First-principles data

Compound	Symmetry	Method	Volume [Å³ per atom]	measured
Cu$_3$ScO$_6$	C2/m, monoclinic	DFT (r2SCAN)	11.8	-
SrCuScTe3	Cmcm	DFT (r2SCAN)	28.1	-
BiTaO$_4$	Pnna, orthorhombic	DFT (r2SCAN)	13.9	volume 13.72 Å³/atom (diffraction)
TaAlB	Cmcm, orthorhombic	DFT (r2SCAN)	12.4	-
NbWNi6	P4/mmm	DFT (r2SCAN)	11.8	-
Heusler Ni$_2$HfGa	-	DFT (r2SCAN)	13.7	volume 13.81 Å³/atom (diffraction)
Sn$_5$O$_2$(PO$_4$)$_2$	P-1, triclinic	DFT (r2SCAN)	17.5	-
La$_3$BiO$_6$	R-3, rhombohedral	DFT (r2SCAN)	18.1	-
ScZrN2	R-3m	DFT (r2SCAN)	11.7	-
Sc$_4$AlN$_3$	P6$_3$/mmc, hexagonal	DFT (r2SCAN)	13.8	-
6R-CaSi$_2$	-	DFT (r2SCAN)	21.9	CaSi2 (P-3m1): volume 22.25 Å³/atom (diffraction)
Sr$_3$Cu$_2$Sc$_2$O$_5$S$_2$	I4/mmm, tetragonal	DFT (r2SCAN)	15.3	volume 15.42 Å³/atom (diffraction)
Zr$_3$SiC	Cmcm, orthorhombic	DFT (r2SCAN)	17.3	-